{"formula": "ZnIn2GeO6", "sg": "P-6m2", "xc": "DFT-PBE", "calculated energy band gap [eV]": 0.00}
{"formula": "trigonal CoIr3Ni2Si3", "sg": "#156", "xc": "DFT-PBEsol", "electronic density of states near the Fermi level (within about 0.2 eV) [states/eV per atom]": 0.787, "spin polarisation near the Fermi level [%]": -8.24, "maximum spin magnetic moment on a single atom [Bohr magnetons]": 0.656}
{"formula": "VS2", "case": "sheet, +2.4% biaxial strain in its plane", "xc": "DFT-PBEsol", "remark": "doubtful: the cells may be in different spin or electronic states, so their differences needn't come from the stated change", "net magnetization [μ_B/atom]": 0.13}
{"formula": "TlTi5S8", "sg": "C2/m", "case": "-2.4% biaxial strain in the (001) plane", "xc": "DFT (r2SCAN)", "volume [Å3/atom]": 18.3}
{"formula": "triclinic SnGeSi2O8", "sg": "#1", "case": "+0.8% uniaxial strain along [001]", "xc": "DFT-PBE", "distance from Sn to its farthest first-shell neighbor [Å]": 1.963, "mean transverse normal strain [%]": -0.183}
{"formula": "trigonal Se", "sg": "#152", "xc": "PBE+D3(BJ)", "wavenumber of the lowest-lying optical phonon at the Brillouin zone centre (negative if imaginary) [cm⁻¹]": 127.0}
{"formula": "tetragonal Zn2SSe", "sg": "#115", "xc": "DFT-PBEsol", "wavenumber of the lowest-lying optical phonon at the Brillouin zone centre (negative if imaginary) [cm⁻¹]": 69.46, "ε_∞ (isotropic average)": 6.722, "isotropically averaged refractive index n(λ → ∞)": 2.593}
{"formula": "orthorhombic VOCl", "sg": "#59", "xc": "r2SCAN+D3(BJ)", "unit cell dimension a [Å]": 3.321, "unit-cell parameter b [Å]": 3.750, "lattice parameter c [Å]": 7.856, "density [g cm⁻³]": 3.477, "average nearest-neighbor distance [Å]": 2.097, "minimum distance from Cl to its nearest neighbors [Å]": 2.367, "measured": "a = 3.3, b = 3.78, c = 7.91 Å (diffraction, on the paper's own axes), density 3.44 g/cm³ (FeOCl type, 293 K, pycnometry)"}
{"formula": "tetragonal Sn2STe", "sg": "#123", "case": "on the lattice of Ge2STe", "xc": "optB88-vdW", "electronic density of states near the Fermi level (within about 0.2 eV) [states/eV per atom]": 0.098}
{"formula": "tetragonal YInN2", "sg": "#123", "xc": "DFT (LDA)", "calculated energy band gap [eV]": 0.00}
{"formula": "orthorhombic PdAgSn8", "sg": "#21", "xc": "TPSS", "electronic density of states near the Fermi level (within about 0.2 eV) [states/eV per atom]": 0.446}
{"formula": "tetragonal SnGe2", "sg": "#139", "xc": "DFT-PBEsol", "volume [Å3/atom]": 20.8}
{"formula": "rhombohedral CeIr3", "sg": "#166", "xc": "SCAN", "remark": "doubtful: the average over energy may be far from the value at the Fermi level itself, and can even change the other way", "electronic density of states near the Fermi level (within about 0.4 eV) [states/eV per atom]": 1.177}
{"formula": "orthorhombic AgLi3Se2", "sg": "#67", "xc": "PET-OMat-S (machine-learned potential)", "volume [Å3/atom]": 26.6}
{"formula": "monoclinic LuScTa2O8", "sg": "#3", "case": "-0.75% biaxial strain in the (001) plane", "xc": "MACE-MPA-0+D3(BJ) (machine-learned potential)", "elastic strain energy [meV/atom]": 1.161, "mean in-plane stress σ_∥ (positive = tensile) [GPa]": -2.087}
{"formula": "HfZr4O10", "sg": "I4/m", "case": "+1.5% biaxial strain in the (100) plane, other dimensions held", "xc": "SevenNet-l3i5 (machine-learned potential)", "remark": "without LO-TO splitting", "highest-frequency Γ mode without LO–TO splitting [cm⁻¹]": 605}